Calculated properties

Ba$_{2}$Mg$_{10}$Ge$_{7}$ [I4/mmm, tetragonal] | DFT-r2SCAN | cell volume per atom 23.1 Å3/atom
AgTaO$_{3}$ [Im$\bar{3}$, cubic] | DFT-r2SCAN | cell volume per atom 12.1 Å3/atom [experiment: AgTaO3 (R3c): volume 12.10 Å³/atom (diffraction)]
Mn$_{6}$Ir$_{2}$N [C2/m, monoclinic] | DFT-r2SCAN | net magnetic moment μ 0.87 μ_B/atom
Fe$_{4}$Co$_{3}$Ni [R$\bar{3}$m, rhombohedral] | DFT-r2SCAN | net magnetic moment μ 2.31 μ_B/atom
KLi(N3)2 [I4/mcm] | DFT-PBEsol | E$_{f}$ -0.20 eV/atom
Au$_{2}$InBi [P$\bar{6}$m2, hexagonal] | DFT-r2SCAN | B$_{0}$ 83 GPa
Cs$_{2}$KAu$_{3}$Bi$_{2}$ [R3m, rhombohedral] | r²SCAN+rVV10 | net magnetic moment μ 0.00 μ_B/atom
Y$_{2}$Co$_{15}$Ga$_{2}$ [R$\bar{3}$m, rhombohedral] | DFT-r2SCAN | net magnetic moment μ 1.25 μ_B/atom
Mg2V2O5(OH)3 [P1] | r²SCAN+D3 | cell volume per atom 8.6 Å3/atom
AgScSe$_{2}$ [R$\bar{3}$m, rhombohedral] | r²SCAN+rVV10 (remark: the crystal is unstable) | energy required to release solid Se 0.09 eV/atom
CsTc3Sb5 [P6/mmm] | DFT-r2SCAN | E$_{f}$ -0.07 eV/atom
Zn2AlAsTe2 [P3m1] | r²SCAN+rVV10 | B$_{0}$ 60 GPa
CrPd$_{7}$Si [P4/nmm, tetragonal] | DFT-r2SCAN | net magnetic moment μ 0.00 μ_B/atom
W$_{3}$ReB$_{4}$ [Imm2, orthorhombic], no spin | DFT-r2SCAN | elastic shear modulus 187 GPa | elastic modulus (E) 478 GPa
KYSe2 [P63/mmc] | DFT-r2SCAN | cell volume per atom 29.1 Å3/atom
P4S6 [P21/m] | r²SCAN+rVV10 | first-step mass loss due to S release 20.3 %
Li$_{2}$B$_{2}$O$_{3}$F$_{2}$ [P2$_{1}$, monoclinic] | DFT-r2SCAN | net magnetic moment μ 0.00 μ_B/atom
TiZn [P4/mmm] | r²SCAN+rVV10 | D$_{calc}$ 6.20 g/cm^3 | signed distance to the hull of all other phases (positive above) -21 meV/atom | atomisation energy per atom 3.56 eV/atom | DOS at the Fermi level 0.47 per eV per atom
MnV$_{6}$O$_{7}$ [R$\bar{3}$, rhombohedral] | r²SCAN+U | E$_{f}$ -2.10 eV/atom
B5SeS4 [R-3m] | DFT-r2SCAN | r2SCAN electronic dielectric constant 5.74
CsRb$_{2}$AuF$_{4}$ [P$\bar{3}$m1, trigonal] | DFT-r2SCAN | D$_{calc}$ 4.80 g/cm^3 | signed distance to the hull of all other phases (positive above) 61 meV/atom | atomisation energy per atom 3.48 eV/atom
Y$_{2}$HgO$_{2}$Cl$_{4}$ [P2$_{1}$, monoclinic] | DFT-r2SCAN | E$_{f}$ -2.53 eV/atom
Na$_{2}$HoScO$_{4}$ [R$\bar{3}$m, rhombohedral] | DFT-HSE06 (remark: 4f levels left out) | calculated minimum vertical gap between the valence and conduction bands 6.20 eV
Pb$_{3}$Mg$_{3}$HfO$_{6}$(SO$_{4}$)$_{2}$ [P321, trigonal] | r²SCAN+rVV10 | E$_{f}$ -2.18 eV/atom
Au2Ga2Sn [P63/mmc] | DFT-r2SCAN | E$_{f}$ -0.20 eV/atom
TlBi$_{2}$O$_{4}$I [P4/mmm, tetragonal] | an optimally tuned hybrid (PBE-based) | short-range HFX fraction α$_{SR}$ (tuned) 35.8 % | Wannier function spread (tuning orbital) 2.83 Å²
Al$_{2}$Se$_{3}$ [Cc, monoclinic] | r²SCAN+rVV10 | cell volume per atom 24.8 Å3/atom [experiment: volume 24.63 Å³/atom (diffraction)]
K$_{2}$Be$_{3}$SiAs$_{4}$ [Cm, monoclinic] | r²SCAN+rVV10 | cell volume per atom 20.2 Å3/atom
Pd3In2Bi4 [P4/mmm] | DFT-r2SCAN | net magnetic moment μ 0.00 μ_B/atom
TlBiF6 [Fm-3m] | DFT-r2SCAN | D$_{calc}$ 4.21 g/cm^3 | signed distance to the hull of all other phases (positive above) 254 meV/atom | atomisation energy per atom 3.27 eV/atom
Bi2AuO4Br [I4/mcm] | r²SCAN+rVV10 | E$_{f}$ -0.94 eV/atom
Li4TiS4 [Fmm2], no spin | r²SCAN+rVV10 | cell volume per atom 19.1 Å3/atom